Computed values

| Compound | Space group | System | Functional | Remark | Result | expt. |
|---|---|---|---|---|---|---|
| copper (Cu) | Fm-3m, cubic | (110) surface, slab thickness = 9.0 Å | PET-OMat-S (machine-learned potential) | - | surface energy 1.7 J/m² | Cu (Fm-3m): mean surface energy 1.67 J/m² |
| Mg2SSe | P4/mmm | (110) surface, 5.3 Å film | LDA | - | ionization energy 5.8 eV | - |
| MgZnO2 | P4/mmm | - | PBE | - | highest zone-centre vibration of the computed cell 483.6 cm⁻¹; energy of mixing from MgO and ZnO in the Fm-3m structure -5.248 meV/atom | - |
| wurtzite InSb | P63mc | (11-20) surface, 9.2 Å film | PBEsol | - | ionization energy 4.8 eV | InSb (F-43m): ionisation energy 4.77 eV (photothreshold) |
| HgCd3MgTe5 | Imm2, orthorhombic | (100) surface, slab thickness = 7.0 Å | PBE | - | electron affinity 3.9 eV | - |
| Mg2SiGeO6 | Cm, monoclinic | - | SevenNet-l3i5 (machine-learned potential) | - | formation energy -2.4 eV per atom | - |
| GeSiCSn | R3m, rhombohedral | (11-20) surface, slab thickness = 7.5 Å | PET-MAD-S 1.6 (machine-learned potential) | - | surface energy 1.2 J/m² | - |
| WTiSe4 | P-6m2 | - | GFN1-xTB (tight binding) | doubtful: it relaxed to a cell whose proportions differ from the given one's by over 8% | density of states within about 0.4 eV of the Fermi level 0.512 states/eV per atom | - |
| HfGe2 | Cmcm | (001) surface, 9.3 Å film | LDA | - | density of states within about 0.2 eV of the Fermi level 0.358 states/eV per atom | - |
| ZnSr2N2 | I4/mmm, tetragonal | - | r2SCAN | - | lattice constant a 3.858 Å; lattice constant c 12.81 Å | a = 3.857, c = 12.935 Å (diffraction) |
| lead sulfide (PbS) | P6_3mc, hexagonal | (10-10) surface, slab thickness = 3.6 Å | LDA | doubtful: it includes the strain energy of another functional's geometry | surface energy 0.5 J/m² | - |
| cuprous chromite (CuCrO2) | C2/m, monoclinic | neutral vacant copper site, 32-site supercell, all Δμ = 0 relative to the elemental phases | rSCAN | doubtful: it includes the strain energy of another functional's geometry | formation energy 1.3 eV | - |
| δ′-niobium nitride | - | (10-10) surface, slab thickness = 5.1 Å | PBEsol | - | work function 3.6 eV | NbN (phase not stated): work function 3.92 eV |
| ZnMg3S3O | Amm2, orthorhombic | neutral vacant magnesium site (next to 2 O), 32-site supercell, all Δμ = 0 relative to the elemental phases | SevenNet-l3i5+D3(BJ) (machine-learned potential) | - | formation energy 4.6 eV | - |
| Cd5S3SeTe | R3m, rhombohedral | iodine-for-tellurium substitution, 1/4 substitution | MACE-MPA-0+D3(BJ) (machine-learned potential) | - | substitution energy -0.4 eV | - |
| Ta2Nb4C3 | C2/m, monoclinic | (110) surface, slab thickness = 9.2 Å | PBE | - | work function 3.3 eV | - |
| AgAuSn | I4mm | (100) surface, 5.5 Å film | revPBE | - | work function 3.9 eV | - |
| ZnHg5Se3Te3 | Cm, monoclinic | - | PBEsol | - | volume 31 Å³ per atom | - |
| rocksalt zinc sulfide | - | - | AM05 | - | calculated band gap 0.0 eV | ZnS (phase not stated): band gap 3.54 eV (300 K, direct) |
| PbSi3C3Sn | Pm, monoclinic | - | PBE | - | formation energy 0.4 eV per atom | - |
| KFe2As2 | I4/mmm | (101) surface, 3.6 Å film | PBEsol | - | magnetic moment 0.9 μB per atom | - |
| orthorhombic calcium zirconate | - | (100) surface, slab thickness = 8.7 Å | rigid-ion Morse (force field) | - | surface energy 2.1 J/m² | - |
| BAlAsSb | Pmm2, orthorhombic | neutral vacant arsenic site, 32-site supercell, all Δμ = 0 relative to the elemental phases | PET-OMAD-S (machine-learned potential) | - | formation energy 0.7 eV | - |
| AlB2-type titanium diboride | - | - | LDA | - | density of states within about 0.2 eV of the Fermi level 0.125 states/eV per atom | - |